Compound	Space group	Functional	Result	experimental value
orthorhombic KCa4(BO3)3	Ama2	PBEsol	cell volume per atom 11.5 Å^3/atom	volume 11.73 Å³/atom (296 K, diffraction)
InAsO4	I-4	r²SCAN	m_e* 0.53 mₑ	-